formula & space group & experimental value & method & K$_0$ [GPa] \\
\hline
alpha-GeTe & R3m, No. 160 & bulk modulus 35 GPa (synchrotron powder XRD in a diamond anvil cell) & BLYP & 13 \\